Computed values

Hf2TiSiO8 [No. 119] by optB88-vdW => theoretical smallest direct gap 3.595 eV
HfSiC2 [No. 156], ε_biax = -1.5% in the (11-20) plane by hybrid DFT (HSE06) => theoretical smallest direct gap 1.643 eV
Cu3In2AlO6 [No. 12], ε_biax = +3% in the (001) plane by DFT (r2SCAN) => theoretical smallest direct gap 1.477 eV
ordered In0.25Ga0.5Al0.25P [No. 8], ε_biax = -1% in the (010) plane by HSE06@PBE => theoretical smallest direct gap 2.302 eV
Ga3Al2PAs4 [R3m], +2% uniaxial strain along [0001] by hybrid DFT (HSE06) => theoretical smallest direct gap 1.583 eV
ordered Sc0.8In0.2N [No. 166], +1.5% [11-20] uniaxial strain, lateral dimensions fixed by LAK => theoretical smallest direct gap 2.008 eV
SnSi3 [Fmm2] by PBE0 (remark: doubtful: the step to a band edge, which was taken from another method's bands, may not hold here) => theoretical smallest direct gap 1.486 eV
Ga2AlSbAs2 [No. 156] by r2SCAN+D3(BJ) (remark: doubtful: the gap is so narrow that the bands may be crossed or inverted) => theoretical smallest direct gap 0.071 eV
theta-Al2O3 by mBJ => theoretical smallest direct gap 6.687 eV; vs measured: Al2O3 (α, R-3c): band gap = 8.7 eV (single crystal)
BiSbS3, isolated sheet, ε_biax = +0.8% in plane by BLYP => theoretical smallest direct gap 1.521 eV
Mg3SeTe2 [No. 21] by TPSS => theoretical smallest direct gap 1.393 eV
InGaAlP3 [No. 8], ε_biax = -1.6% in the (100) plane by rev-vdW-DF2 => theoretical smallest direct gap 1.518 eV
ordered PbS0.75Se0.25 [No. 65] by hybrid DFT (HSE06) => theoretical smallest direct gap 0.936 eV
Cs2SnI6 [No. 225], ε_biax = -1% in the (110) plane by HSE06@PBE => theoretical smallest direct gap 0.907 eV
rhombohedral BiAlO3 [R3c] by DFT (LDA) => theoretical smallest direct gap 2.892 eV
orthorhombic tridymite (SiO2) [No. 20], -0.5% uniaxial deformation along [100] by DFT-PBE => theoretical smallest direct gap 5.574 eV; vs measured: unstrained SiO2 (P42/mnm): optical gap = 8.75 eV (single crystal, 290 K, optical absorption threshold)
LaNbO4 [No. 115], cell parameters taken from LuNbO4 by revTPSS => theoretical smallest direct gap 1.014 eV; vs measured: LaNbO4 (C2/c): optical gap = 4.35 eV (from a fit that allows for excitons, at an unstated temperature, by diffuse reflectance, on a powder)
GeC5Si2 [Cm], +2% uniaxial strain along [100], other dimensions held by GFN1-xTB (tight binding) => theoretical smallest direct gap 2.339 eV
ordered Cd0.5Zn0.5O [No. 26], +1% uniaxial deformation along [001] by B3LYP => theoretical smallest direct gap 1.899 eV
LaCuSTe [No. 14], under biaxial strain of +1.5% in the (010) plane, other dimensions fixed by mBJ => theoretical smallest direct gap 0.907 eV
wurtzite CdS [P63mc], -0.75% biaxial strain in the (0001) plane by DFT-PBE => theoretical smallest direct gap 1.065 eV; vs measured: unstrained CdS (P63mc): band gap = 2.42 eV (bulk)
ZnO [F-43m], +1.5% biaxial strain in the (111) plane by GW (G₀W₀@PBE) => theoretical smallest direct gap 1.571 eV; vs measured: unstrained ZnO (zinc blende, F-43m): band gap = 3.27 eV
rocksalt BaS by hybrid DFT (HSE06) => theoretical smallest direct gap 3.308 eV; vs measured: smallest direct gap = 3.94 eV (NaCl structure, 2 K, at X)
Ga2AlP3 [No. 156], ε_biax = +1% in the (11-20) plane by GW (G₀W₀@LDA) => theoretical smallest direct gap 2.333 eV